Calculated properties

Pb2CuTeO6 (I4/m), biaxially strained by +2% in the (001) plane, cell otherwise fixed | PBEsol | computed band gap: 0.30 eV
CoCu2Al (R-3m) | PBEsol | formation energy: 0.07 eV per atom
HfPt3Se8, 2D sheet, under an in-plane biaxial strain of +0.8% | PBE | ionization energy: 5.51 eV
Ag3Cu3Sn2 (Pmm2), +2.25% shear deformation between [010] and [100] | PBE | density of states within about 0.2 eV of the Fermi level: 0.282 states/eV per atom | energy relative to the unstrained cell: 1.103 meV/atom | shear stress: 0.875 GPa
WSe2 (tungsten(IV) selenide), 2D sheet | PBEsol (remark: without LO-TO splitting) | highest zone-center phonon: 308 cm⁻¹
CdSnO3 (C2/m) | TPSS (remark: doubtful) | hole mass (harmonic mean over directions): 1.364 m_e
ZrMn2 Laves phase, FM state | PBE | computed band gap: 0.00 eV
Li2InPb (Fm-3m), (001) biaxial strain, ε = +1% | r2SCAN | density: 6.745 g/cm³ | mean distance to the nearest neighbour: 2.995 Å | shortest distance from Pb to its first shell of neighbours: 2.995 Å | longest distance from Pb to its first shell of neighbours: 2.995 Å | strain normal to the (001) plane: -1.089 %
Ca2FeTaO6 (P4/mmm) | PBE (remark: doubtful) | largest spin moment on one atom: 2.782 μB
BaPt2Te3 (P41212) | revPBE | computed band gap: 0.78 eV
beta-trigermanium tetranitride, (0001) biaxial strain, ε = +1% | PBEsol | strain normal to the (0001) plane: -0.467 %
In2GaAlSbAs3 (Pmm2), uniaxial [010] strain of -2% | PW91 | volume: 27.7 Å³ per atom
Pb2FeNbO6 (P4/mmm), (001) biaxial strain, ε = +2.4% | PBE (remark: not the ground state) | spin polarisation near the Fermi level: -39.37 % | largest spin moment on one atom: 3.488 μB | energy relative to the unstrained cell: 11.50 meV/atom | mean in-plane stress, positive in tension: 5.748 GPa; vs experiment: unstrained PbFe0.5Nb0.5O3 (alloy, rhombohedral perovskite, R3): ordered moment = 0.8 μB (polycrystal, for Fe, 77 K, neutron diffraction)
EuBi2O4Cl (P4/mmm) | PBE | computed band gap: 0.00 eV
W2SSeTe2 (P3m1), at a pressure of 2 GPa | LDA | computed smallest direct gap: 1.293 eV
Y2InN3 (P-3m1) | mBJ | computed band gap: 2.21 eV
TiTaCo6 (P4/mmm), (100) biaxial strain, ε = +3% | EAM (force field) | volume: 12.7 Å³ per atom
Ba2RuTaO6 (P4/mmm), +1% biaxial strain in the (001) plane | PBE | volume: 13.9 Å³ per atom
W2MoS3Se3, sheet, +2.4% uniaxial strain in its plane, at right angles to a shortest lattice vector, other dimensions held | PBEsol | mean distance to the nearest neighbour: 2.440 Å | height between the outermost atoms: 3.389 Å | shortest distance from W to its first shell of neighbours: 2.398 Å | longest distance from W to its first shell of neighbours: 2.550 Å
LiV2P2O8 (P21) | PBE+U | magnetic moment: 0.39 μB per atom
rock salt germanium(II) selenide (Fm-3m) | r2SCAN | bulk modulus: 64 GPa; vs experiment: GeSe (Pnma): bulk modulus = 37.9 GPa
RhCo (P4/mmm) | PBEsol | magnetic moment: 0.78 μB per atom
HgSiNP (P3m1), uniaxial [11-20] strain of -1.5% | PET-OMat-S (machine-learned potential) | lowest optical phonon at the zone centre (negative if imaginary): 66.48 cm⁻¹
Cs2Cd2Cl3Br3 (P-6m2) | PBE | lattice constant a: 7.740 Å | lattice constant c: 6.762 Å | density: 3.961 g/cm³ | mean distance to the nearest neighbour: 2.952 Å | shortest distance from Cl to its first shell of neighbours: 2.673 Å | longest distance from Cl to its first shell of neighbours: 2.673 Å
tetragonal BaTiO3 (P4mm), +1.2% uniaxial strain along [001] | PBE | mean transverse strain: -0.251 %
Mn3Ir3Sn2 (P4mm) | PET-OMat-S (machine-learned potential) | bulk modulus: 124 GPa
ordered Ga0.25Al0.75N (Pm), -3% strain along [100], no Poisson relaxation | PBE+D3(BJ) | hole mass (harmonic mean over directions): 0.650 m_e
SrEu2Cd8Sn3 (Pnnm) | PBE+U | largest spin moment on one atom: 6.750 μB
natisite-type lithium titanosilicate, (001) biaxial strain, ε = +1.5% | PBE | volume: 10.6 Å³ per atom
SnSiO4 (P21) | SCAN (remark: doubtful: it includes the strain energy of another functional's geometry) | formation energy: -2.26 eV per atom
rock salt indium mononitride (Fm-3m), uniaxial [001] strain of -0.8% | PBE | lowest optical phonon at the zone centre (negative if imaginary): 239.1 cm⁻¹
Ag5CuSn2 (Pmm2), uniaxial [100] strain of +0.75% | MACE-MPA-0 (machine-learned potential) | energy relative to the unstrained cell: 0.172 meV/atom | uniaxial stress, positive in tension: 0.382 GPa